Computed values

[optB86b-vdW] Np2Te5 in P42/nmc, +1.5% uniaxial strain along [110] (remark: doubtful: the k-mesh, or the interpolation on it, may be too coarse): largest local spin magnetic moment μ_spin = 3.532 μ_B
[DFT-LDA] BaVCl6 in R-3, spins parallel: largest local spin magnetic moment μ_spin = 1.003 μ_B
[RS-DDH] C18H19I2FeN6O3S2 in Cc, #9: largest local spin magnetic moment μ_spin = 4.012 μ_B
[hybrid DFT (HSE06)] Co2PdSiO4 in Fmm2, #42: largest local spin magnetic moment μ_spin = 2.641 μ_B
[PBE0] sodium ferrate(VI) in Cmcm, #63: largest local spin magnetic moment μ_spin = 1.525 μ_B
[PBE+U] V2RhSbO6 in P1, #1: largest local spin magnetic moment μ_spin = 1.900 μ_B
[hybrid DFT (HSE06)] manganese ditelluride in Pnnm, #58: largest local spin magnetic moment μ_spin = 3.598 μ_B; vs experiment: MnTe2 (Pa-3): ordered moment = 4.28 μB (for Mn, 4 K, neutron diffraction)
[vdW-DF] Na2CuF4 in P2_1/c, #14, -1.2% biaxial strain in the (010) plane: largest local spin magnetic moment μ_spin = 0.669 μ_B, strain energy = 1.020 meV atom⁻¹, average of the two in-plane principal stresses (tension taken as positive) = -0.923 GPa
[DFT-LDA] copper difluoride in Cmce, #64 (remark: not the ground state): largest local spin magnetic moment μ_spin = 0.430 μ_B; vs experiment: CuF2 (monoclinic distorted rutile, P21/c): ordered moment = 0.75 μB (for Cu, neutron powder diffraction)
[DFT (r2SCAN)] BaNpO3 in Pm-3m: largest local spin magnetic moment μ_spin = 3.107 μ_B
[TASK] CuCoP2O7 in C2: largest local spin magnetic moment μ_spin = 2.925 μ_B
[hybrid DFT (HSE06)] BaFeSbO6 in P312, #149, spins ferromagnetic: largest local spin magnetic moment μ_spin = 2.860 μ_B
[WC] erbium oxide fluoride in Cmme, #67: largest local spin magnetic moment μ_spin = 2.895 μ_B
[hybrid DFT (HSE06)] HfFe4Al in F-43m, spins parallel: largest local spin magnetic moment μ_spin = 2.460 μ_B
[vdW-DF] CuP2CrSe6 in C2, #5: largest local spin magnetic moment μ_spin = 3.128 μ_B
[DFT-LDA] CrHfF6 in I4/mmm, #139, at 3 GPa: largest local spin magnetic moment μ_spin = 3.425 μ_B
[DFT (PBE)] K2CoAs2 in Cmcm, #63: largest local spin magnetic moment μ_spin = 1.090 μ_B
[mTASK] Eu2H3Cl in P-3m1, #164: largest local spin magnetic moment μ_spin = 6.750 μ_B
[hybrid DFT (HSE06)] NpCuSbO in P4/nmm, #129, +5.4% shear strain between [110] and [001]: largest local spin magnetic moment μ_spin = 3.380 μ_B
[LDA+U] NiOF3 in C2/m, #12, -2.4% uniaxial strain along [010], other dimensions held: largest local spin magnetic moment μ_spin = 2.025 μ_B
[hybrid DFT (HSE06)] ScTi2FeO6 in R3, #146 (remark: doubtful): largest local spin magnetic moment μ_spin = 3.677 μ_B
[vdW-DF-cx] WNi4Al in F-43m, #216, on the lattice of WMn4Al (remark: doubtful): largest local spin magnetic moment μ_spin = 0.092 μ_B
[hybrid DFT (HSE06)] Ca2RuZnO6 in I4/m, #87: largest local spin magnetic moment μ_spin = 1.201 μ_B
[WC] CsScMnI6 in P312, #149, +3% biaxial strain in the (0001) plane: largest local spin magnetic moment μ_spin = 4.413 μ_B
[hybrid DFT (HSE06)] Sr2FeNbO6 in C2/m, -1.2% uniaxial strain along [010] (remark: not the ground state): largest local spin magnetic moment μ_spin = 4.181 μ_B, strain energy = 1.453 meV atom⁻¹, uniaxial normal stress (compression negative) = -3.113 GPa
[DFT (r2SCAN)] RbCeS2 in R-3m, +2.25% shear strain between [11-20] and [0001]: largest local spin magnetic moment μ_spin = 0.990 μ_B, strain energy = 1.084 meV atom⁻¹, σ_shear = 0.525 GPa
[DFT (r2SCAN)] wolframite-type MnMoO4 in P2/c: largest local spin magnetic moment μ_spin = 4.391 μ_B
[DFT-LDA] CuCrO2 in P63/mmc, +1.5% biaxial strain in the (0001) plane, other dimensions held: largest local spin magnetic moment μ_spin = 2.648 μ_B; vs experiment: CuCrO2 (R-3m): ordered moment = 2.8 μB (for Cr, give or take 0.2, the largest moment of an elliptical helix, at 5 K, by neutron diffraction, on a single crystal)
[hybrid DFT (HSE06)] PdCr2Te4 in C2/m, #12, on the lattice of PdTi2Te4: largest local spin magnetic moment μ_spin = 3.321 μ_B
[vdW-DF-cx] TiVPtS6 in Cm, #8, on the lattice of TiVPtSe6: largest local spin magnetic moment μ_spin = 1.113 μ_B
[DFT (r2SCAN)] SrAgFeF6 in P-31c, #163: largest local spin magnetic moment μ_spin = 4.290 μ_B
[hybrid DFT (HSE06)] CrInTe4 in P2/m, #10: largest local spin magnetic moment μ_spin = 3.373 μ_B